| Crystal | Space group | System | Theory | Remark | Result | lab value |
|---|---|---|---|---|---|---|
| tetragonal Hf₂MoSb | P4/mmm, #123 | - | MS1 | - | D(E) averaged from about 0.2 eV below to about 0.2 eV above E_F 0.637 states/eV per atom; avg. Fermi velocity v_F 4.524 10⁵ m/s | - |
| Nb2Pt3 | I4/mmm | - | DFT-r2SCAN | without LO-TO splitting | highest phonon wavenumber at q = 0 (without LO–TO splitting) 239 cm⁻¹ | - |
| Zr3Ti3MgSe2 | P-62m | - | r²SCAN+rVV10 | - | D(E) averaged from about 0.2 eV below to about 0.2 eV above E_F 0.398 states/eV per atom | - |
| monoclinic AlAs₃B₂GaP | Pm, #6 | - | DFT-PBEsol | - | calculated bandgap 0.38 eV | - |
| rhombohedral Al₂Ga₅InP₈ | R3m, #160 | - | DFT-PBEsol | - | enthalpy of formation -0.41 eV atom⁻¹ | - |
| hexagonal Hf₃N₄Ta | P6̄m2, #187 | - | DFT-HSE06 | - | D(E) averaged from about 0.2 eV below to about 0.2 eV above E_F 0.296 states/eV per atom | - |
| monoclinic PbRh₁₀Sn | C2/m, #12 | uniaxially strained by +1% along [100] | DFT-r2SCAN | - | lowest Γ-point phonon frequency excluding acoustic modes (imaginary reported as negative) 75.58 cm⁻¹ | - |
| rhombohedral AuGe₂La | R3̄m, #166 | - | DFT-PBEsol | - | electrical resistivity at 300 K 26.9 μΩ·cm | - |
| 6H-silicon carbide | - | +2% (112̄0) biaxial strain | Vashishta (force field) | - | strain-induced change in total energy 11.22 meV atom⁻¹; avg. in-plane stress (+ = tension) 8.393 GPa | - |
| orthorhombic Al₃GaInP₅ | Imm2, #44 | biaxially strained by +1% in the (001) plane, cell otherwise fixed | HISS | - | calculated smallest direct gap 2.617 eV | - |
| tetragonal Cu₂MgTe₄V | I4̄2m, #121 | - | PET-OMat-S (machine-learned potential) | - | average volume per atom 28.6 Å^3/atom | - |
| Sr4Sb2O | I4mm | -2% uniaxial strain along [001] | DFT-PBEsol | - | lattice parameter a 4.942 Å; length of lattice vector c 16.85 Å; mass per unit volume 4.923 g cm⁻³; mean nearest-neighbour distance 2.802 Å; shortest bond length from O to its first coordination sphere 2.471 Å; longest O bond length in the first coordination shell 2.820 Å | - |
| tetragonal InO (indium monoxide) | I4/mmm, #139 | - | DFT (LDA) | - | calculated smallest direct gap 0.693 eV | - |
| trigonal Ga₂Ni₂Sn | P3̄m1, #164 | -1.5% (0001) biaxial strain | PBEsol+DMFT | - | largest persistent d-electron local moment in the paramagnet 0.024 μ_B; largest equal-time local magnetic moment of any d shell 0.947 μ_B; mass enhancement factor 1.115 | - |
| tetragonal AlCaOY₂ | P4/mmm, #123 | - | DFT-HSE06 | - | average volume per atom 21.3 Å^3/atom | - |
| Co4GaAl2Sn | Pmmm | - | PET-OMat-S (machine-learned potential) | - | average volume per atom 12.7 Å^3/atom | - |
| trigonal ordered Hf₀.₇₅Ti₀.₂₅P | P3m1, #156 | at 5 GPa | r²SCAN-L | - | average volume per atom 16.8 Å^3/atom | - |
| cubic IrSbZr | F4̄3m, #216 | biaxially strained by -3.6% in the (001) plane, cell otherwise fixed | HSE03 | - | calculated bandgap 1.88 eV | unstrained IrSbZr (F-43m): optical gap 1.9 eV (diffuse reflectance) |
| monoclinic CGe₂Si₄Sn | Pm, #6 | +2% (001) biaxial strain | DFT-HSE06 | without LO-TO splitting | highest phonon wavenumber at q = 0 (without LO–TO splitting) 749 cm⁻¹ | - |
| hexagonal Ir₃Re | P6₃/mmc, #194 | - | DFT-PBEsol | - | enthalpy of formation -0.15 eV atom⁻¹ | - |
| orthorhombic In₂S₂Se | Imm2, #44 | - | BEEF-vdW | - | average volume per atom 29.3 Å^3/atom | - |
| tetragonal InSn | P4/mmm, #123 | uniaxially strained by -1% along [100] | DFT (LDA) | doubtful: the k-mesh, or the interpolation on it, may be too coarse | strain-induced change in total energy 0.557 meV atom⁻¹; axial stress under uniaxial loading (tensile positive) -0.853 GPa | - |
| tetragonal Al₂Ti₃W | P4/mmm, #123 | - | TPSS | - | average volume per atom 15.9 Å^3/atom | - |
| cubic H₆KRhSr | F4̄3m, #216 | +1% (110) biaxial strain | DFT-HSE06 | - | calculated smallest direct gap 4.457 eV | - |
| hexagonal Ge₂Hf₃SiW₃ | P6̄2m, #189 | - | DFT-PBEsol | without LO-TO splitting | highest phonon wavenumber at q = 0 (without LO–TO splitting) 441 cm⁻¹ | - |
| trigonal Ge₂Pb₃Sn | P3m1, #156 | - | PET-OMat-S (machine-learned potential) | - | enthalpy of formation 0.23 eV atom⁻¹ | - |
| tetragonal AgPt₈ | I4/mmm, #139 | - | DFT-r2SCAN | without LO-TO splitting | highest phonon wavenumber at q = 0 (without LO–TO splitting) 190 cm⁻¹ | - |
| TiNbAgAl5 | P4/mmm | - | PET-OMat-S (machine-learned potential) | without LO-TO splitting | highest phonon wavenumber at q = 0 (without LO–TO splitting) 326 cm⁻¹ | - |
| orthorhombic ordered Zn₀.₅Cd₀.₅I₂ | P222₁, #17 | lattice parameters set to ZnCdAt₄ values | DFT-r2SCAN | - | calculated bandgap 3.17 eV | - |
| orthorhombic PdAs₂ (palladium diarsenide) | Pnnm, #58 | - | DFT-PBEsol | - | K_0 123 GPa | - |
| TiTaW4 | Cmmm | - | PET-OMAD-S (machine-learned potential) | - | enthalpy of formation -0.09 eV atom⁻¹ | - |
| B4AlSb3As2 | Imm2 | +2.25% uniaxial strain along [001], other dimensions held | AM05 | - | D(E) averaged from about 0.2 eV below to about 0.2 eV above E_F 0.084 states/eV per atom | - |